Computed values

According to vdW-DF3-opt2, the (10-10) surface of Sc6FeSe2 (space group P-62m) (19.0 Å film) (remark: doubtful: the cells may differ in a second way, such as a distortion that only some of them made, so their differences needn't come from the stated change) has a D(E) averaged from about 0.2 eV below to about 0.2 eV above EF of 1.048 states/eV per atom.
At the DFT-LDA level, Bi3SeS3 (space group P2_1/m, #11) shows a D(E) averaged from about 0.4 eV below to about 0.4 eV above EF of 0.331 states/eV per atom.
According to r²SCAN, the (010) surface plane of Hf3TaNb2C6 (space group C2/m, #12) (14.4 Å thick) has a D(E) averaged from about 0.2 eV below to about 0.2 eV above EF of 0.287 states/eV per atom.
At the HSE level, the (100) surface plane of LaBi2Sb2 (space group Cmcm, #63) (6.7 Å thick) shows a work function φ of 3.99 eV.
According to r²SCAN, Ta substituting for Ge in orthorhombic MgGeN2 (space group Pna21) (1 in 8) has a calculated largest spacing between adjacent energy levels near the Fermi level of 3.281 eV and a calculated HOMO-LUMO energy gap ΔEHL of 0.000 eV. When MgGeN2 (Pna21) is measured, the band gap is 4.28 eV (film, optical transmittance).
At the GGA-PBEsol level, the (110) surface plane of Ti3ZnAl (space group Cmcm, #63) (7.6 Å thick) shows a D(E) averaged from about 0.2 eV below to about 0.2 eV above EF of 1.178 states/eV per atom.
At the HISS level, the (010) surface plane of LiO3 (lithium ozonide) (space group Imm2, #44) (7.5 Å thick) (remark: doubtful) shows a work function φ of 7.00 eV.
According to HSE06+D3, a 2D sheet of Li2PdBr6 (space group P-31m, #162) (N = 3 layers) has an energy of cleavage of 0.15 J m⁻².